Bi2YO4Cl (P4/mmm, No. 123) by r²SCAN → ion-clamped dielectric constant (r²SCAN) 5.14
zinc selenide (P-3m1, No. 164) by r²SCAN → ion-clamped dielectric constant (r²SCAN) 5.95; vs lab value: ZnSe (F-43m): electronic permittivity 5.9